Computed values

Be2 S1 Se3 Zn2 (C2, no. 5) by r²SCAN -> compression modulus 76 GPa
Ir1 Sc1 Te1 (F4̄3m, no. 216) by r²SCAN -> compression modulus 133 GPa
Co4Ni4Pd (I4/mmm) by r²SCAN -> compression modulus 215 GPa
Be3 Cr1 Mo2 N6 (Cm, no. 8) by r²SCAN -> compression modulus 288 GPa
Be1 N4 Si2 Zn1 (I4̄, no. 82) by r²SCAN -> compression modulus 224 GPa
Fe3GaRh2O9 (R-3c) by r²SCAN+U -> compression modulus 209 GPa
Ba2 Ni1 O6 Se1 (R3̄m, no. 166) by r²SCAN+U -> compression modulus 105 GPa
Al1 Ge1 O10 Ru2 Sr2 (P2/c, no. 13) by r²SCAN -> compression modulus 127 GPa
Cs1 Rb1 Te1 (P6̄2m, no. 189) by PBEsol -> compression modulus 14 GPa
Nb2Mo2Mn8InAlSn2 (P4/mmm) by r²SCAN -> compression modulus 117 GPa
Ag1 Fe1 (P4/mmm, no. 123) by r²SCAN -> compression modulus 128 GPa
MnNH·NH₃ (P2₁/c, no. 14) by r²SCAN+rVV10 -> compression modulus 22 GPa
Sr-åkermanite (Sr2MgSi2O7) (P-421m) by r²SCAN -> compression modulus 95 GPa; vs experiment: bulk modulus = 107 GPa (high-pressure synchrotron X-ray diffraction)
Ba4 S1 Sb2 (I4̄2d, no. 122) by r²SCAN+rVV10 -> compression modulus 30 GPa
Ca1 O6 Ti2 Y1 (Pc, no. 7) by r²SCAN+U -> compression modulus 185 GPa
S53 W26 (P1, no. 1) by r²SCAN+D4 -> compression modulus 50 GPa
C1 Os1 Ta1 (P3, no. 143) by PBEsol -> compression modulus 341 GPa
HfTaN3 (Pnma) by r²SCAN -> compression modulus 282 GPa
TiTcO4 (I41md) by r²SCAN+U -> compression modulus 241 GPa
Bi1 H2 Li1 O4 (P2₁/c, no. 14) by r²SCAN+rVV10 -> compression modulus 85 GPa
Ge1 Li1 (R3̄m, no. 166) by r²SCAN -> compression modulus 42 GPa
Sr3ScMoO6 (R-3c) by r²SCAN -> compression modulus 114 GPa
Fe4 Ni2 Sb7 Sc2 V5 (I4̄m2, no. 119) by PBEsol -> compression modulus 142 GPa
As2 Sr1 Zr1 (R3̄m, no. 166) by r²SCAN -> compression modulus 73 GPa
α-Na₂PtO₃ by r²SCAN -> compression modulus 110 GPa
Mg2 N6 Nb1 Y3 (C2/m, no. 12) by r²SCAN -> compression modulus 177 GPa
Al5 Ir4 K3 Mg3 O24 (P312, no. 149) by r²SCAN+rVV10 -> compression modulus 56 GPa
Mn2 Pt1 (Immm, no. 71) by r²SCAN -> compression modulus 138 GPa
Cu1 In4 Pt5 (Pmm2, no. 25) by BEEF-vdW -> compression modulus 121 GPa
Na1 P1 Sr1 (P6̄2m, no. 189) by r²SCAN -> compression modulus 41 GPa
B12 H9 Mg1 (P3̄m1, no. 164) by r²SCAN -> compression modulus 41 GPa
Fe2 K2 O9 Si2 (P1̄, no. 2) by r²SCAN -> compression modulus 32 GPa